Calculated properties

InGa$_7$Se$_7$S (No. 156), +2.25% shear strain between [1-100] and [0001] by DFT-LDA => hole mass (harmonic mean over directions) 0.244 m_e
GaSc$_3$O$_6$ (gallium scandium oxide) (No. 146), +2% biaxial strain in the (0001) plane by GGA-PBEsol => mean electron mass 1.86 m_e
γ-TiCu (P4/nmm), -1.6% uniaxial strain along [100] by GGA-PBE => volume 14.4 Å³/atom; vs experiment: unstrained TiCu (P4/nmm): volume = 14.22 Å³/atom (diffraction)
Ni3Cu3Sn2 (Amm2) by MACE-MPA-0 (machine-learned potential) (remark: without LO-TO splitting) => top optical phonon 217 cm-1
SnSb$_2$Te$_4$ (No. 166), -3.6% uniaxial strain along [11-20], other dimensions held by rev-vdW-DF2 => energy relative to the unstrained cell 10.59 meV/atom, uniaxial stress, positive in tension -2.967 GPa
In3P2As (P63mc) by DFT-LDA => lowest optical phonon at the zone centre (negative if imaginary) 31.48 cm⁻¹
intermetallic NbAl (No. 65) by r²SCAN => bulk modulus 154 GPa
Pd8In3Sb (P-6m2) by GGA-PBE => energy of formation -0.46 eV/atom
ZrPtS$_2$Se$_2$, sheet by GFN1-xTB (tight binding) => hole mass (harmonic mean over directions) 2.192 m_e
Na6GeWO8 (P2) by HSE => calculated smallest direct gap 4.614 eV
Li$_2$TaNbO$_6$ (lithium tantalum niobium oxide) (No. 148) by GGA-PBEsol => elastic constant C13 105.0 GPa, elastic constant C33 285.4 GPa, elastic constant C44 111.4 GPa, Poisson's ratio (Hill average) 0.227, longitudinal speed of sound in a polycrystal 6.835 km/s, transverse speed of sound in a polycrystal 4.062 km/s
K$_5$AgS$_3$ (potassium silver sulfide) (No. 189), +1% biaxial strain in the (0001) plane by GGA-PBE => energy relative to the unstrained cell 0.521 meV/atom, mean in-plane stress, positive in tension 0.527 GPa
ordered SiAs$_{0.5}$P$_{0.5}$, sheet, +1% biaxial strain in its plane by HSE06@PBE => calculated smallest direct gap 2.505 eV
WSeTe (No. 186) by GW (G0W0 from PBE) => calculated smallest direct gap 1.634 eV
Ta2ScLaO8 (Cm) by GGA-PBE => calculated band gap 3.42 eV
AgGaSeTe (No. 156) by PBE+D3(BJ) => density 6.033 g/cm³, mean distance to the nearest neighbour 2.613 Å, lattice constant a 4.177 Å, lattice constant c 27.99 Å, mean distance from the Ag site to its 4 nearest neighbours 2.579 Å
InGa$_2$Sb$_3$ (indium gallium antimonide) (No. 44) by GGA-PBE => volume 32.1 Å³/atom
ordered Ga$_{0.25}$Al$_{0.75}$N (No. 215) by r²SCAN => volume 10.7 Å³/atom
ReSSe, sheet by GGA-PBE (remark: doubtful) => work function 4.22 eV
CdSe, sheet by r²SCAN => lowest optical phonon at the zone centre (negative if imaginary) 26.20 cm⁻¹
intermetallic WAl$_5$ (No. 182), +1.6% uniaxial strain along [0001], other dimensions held by PET-MAD-S 1.6 (machine-learned potential) => energy relative to the unstrained cell 3.047 meV/atom, uniaxial stress, positive in tension 4.042 GPa
WS$_3$ (tungsten sulfide) (No. 129) by r²SCAN (remark: doubtful: it includes the strain energy of another functional's geometry) => energy of formation -0.14 eV/atom
Ti$_4$Ni$_4$GeSi$_3$ (No. 6), +6.75% shear strain between [010] and [001] by GGA-PBEsol => mean distance to the nearest neighbour 2.350 Å, shortest distance from Ni to its first shell of neighbours 2.235 Å, longest distance from Ni to its first shell of neighbours 3.004 Å
HfVNbN$_3$ (hafnium vanadium niobium nitride) (No. 44), at 16 GPa by MS2 => density of states within about 0.2 eV of the Fermi level 0.450 states/eV per atom